Computed values

1. BeZn<sub>3</sub>S<sub>4</sub> in No. 121: B3LYP, of the electrons alone, at long wavelengths optical anisotropy Δn 0.007, optical refractive index 2.262
2. MnSrTeO<sub>6</sub> in No. 149: HSE06, on the structure from r2SCAN, of the electrons alone, at long wavelengths optical anisotropy Δn 0.338, optical refractive index 1.955
3. wurtzite-stannite ZnCu<sub>2</sub>GeS<sub>4</sub>: r2SCANh, of the electrons alone, at long wavelengths optical anisotropy Δn 0.114, optical refractive index 2.602; vs experiment: ZnCu2GeS4 (I-4): refractive index 2.65 (at 886 nm, variable-angle spectroscopic ellipsometry)
4. ZnTe<sub>6</sub>O<sub>13</sub> in No. 148: r2SCAN, of the electrons alone, at long wavelengths optical anisotropy Δn 0.131, optical refractive index 2.216
5. Zr<sub>6</sub>Ag<sub>7</sub>F<sub>31</sub> in No. 148: PBE0, of the electrons alone, at long wavelengths optical anisotropy Δn 0.007, optical refractive index 1.639
6. half-Heusler CoNbGe: r2SCAN, of the electrons alone, at long wavelengths optical anisotropy Δn 0.000, optical refractive index 4.525
7. CsSb<sub>2</sub>S<sub>4</sub> in No. 2: r2SCAN, of the electrons alone, at long wavelengths optical anisotropy Δn 0.506, optical refractive index 2.633
8. InLiGe<sub>2</sub>Se<sub>6</sub> in No. 9: HSEsol, of the electrons alone, at long wavelengths optical anisotropy Δn 0.092, optical refractive index 2.406
9. half-Heusler PtYSb: r2SCAN, of the electrons alone, at long wavelengths optical anisotropy Δn 0.000, optical refractive index 4.230
10. ZnBaO<sub>2</sub> in No. 152: r2SCANh, of the electrons alone, at long wavelengths optical anisotropy Δn 0.010, optical refractive index 1.918
11. AlCa<sub>3</sub>N<sub>3</sub> in No. 14: r2SCAN, of the electrons alone, at long wavelengths optical anisotropy Δn 0.040, optical refractive index 2.296
12. Zn2SnGeP4 in I-4: r2SCANh, of the electrons alone, at long wavelengths optical anisotropy Δn 0.022, optical refractive index 3.122